According to HISS, Ti2ZrC3 (Immm) has an average volume per atom of 11 Å³/atom.

According to HSE06@PBE, ZnSiN₂ (R3̄m) (pressure: 2 GPa) has a calculated Eg (direct) of 4.333 eV.

According to PBEsol, B2 NiAl (Pm3̄m) (strained +4.5% in shear between [001] and [110]) (remark: without LO-TO splitting) has an ω_max(Γ) of 335 cm⁻¹.

According to LDA, HfSeTe (P3m1) (+3% equibiaxial strain in (0001)) has an electronic DOS in a window of about ±0.2 eV centered on the Fermi energy of 0.200 states/eV per atom, a mean carrier speed at the Fermi energy of 3.420 10⁵ m/s and a half-trace of the in-plane stress tensor (compression negative) of 2.893 GPa.

Experiment gives unstrained BaO (Fm-3m) a highest zone-centre phonon of 146 cm⁻¹ (infrared TO mode). According to PBEsol, NiAs-type BaO (P63/mmc) (+2.4% uniaxial strain along [1-100], other dimensions held) (remark: without LO-TO splitting) has an ω_max(Γ) of 417 cm⁻¹.

According to HSE12s, Al2B3As3Sb2 (Imm2) (at 16 GPa) has a calculated band gap of 0.0 eV.

According to PBEsol+D3(BJ)-ATM, potassium yttrium scandium telluride (K₂YScTe₄) (P2/m) (remark: doubtful) has a static dielectric constant of 15.

According to PBEsol, ordered MgSn₀.₅Ge₀.₅S₃ (R3) has an E_f of -0.8 eV per atom.

At the r²SCAN level, ordered AlP₀.₂₅As₀.₅Sb₀.₂₅ (R3m) shows a lowest zone-centre optic mode frequency (negative when imaginary) of 52.74 cm⁻¹, a Tr(κL)/3 at room temperature of 40.34 W m⁻¹ K⁻¹, a κ_lat ⊥ c at room temperature of 47.67 W m⁻¹ K⁻¹ and an orientation-averaged phonon thermal conductivity at room temperature for isotopically pure material of 40.92 W m⁻¹ K⁻¹.

At the AM05 level, barium magnesium germanide (Ba₂Mg₃Ge) (R3̄m) shows an average volume per atom of 29 Å³/atom.

According to PBEsol, potassium lanthanum strontium fluoride (KLaSrF₆) (P3) has a G_Hill of 30.10 GPa, a Young's modulus (Voigt–Reuss–Hill average) of 77.59 GPa, an elastic modulus C11 of 100.2 GPa, an elastic modulus C12 of 45.46 GPa and an elastic modulus C13 of 35.69 GPa.

According to MACE-MPA-0 (machine-learned potential), the Ta-Au-Ga compound TaAu₂Ga (Cmmm) has an average volume per atom of 17 Å³/atom.

At the HSE06 level, copper aluminum sulfide (Cu₃AlS₄) (I4̄2m) (remark: without LO-TO splitting) shows an ω_max(Γ) of 426 cm⁻¹.

At the PET-OMAD-S+D3(BJ) (machine-learned potential) level, ordered Cd₀.₄Hg₀.₆S₀.₄Te₀.₆ (R3m) shows an average volume per atom of 29 Å³/atom.

According to PBEsol, Mo₂TiS₃Se₃ (R3) (remark: doubtful: it includes the strain energy of another functional's geometry) has an E_f of -0.8 eV per atom.

According to HISS, the Pd-Zn compound Pd₅Zn (C2/m) has an average volume per atom of 15 Å³/atom.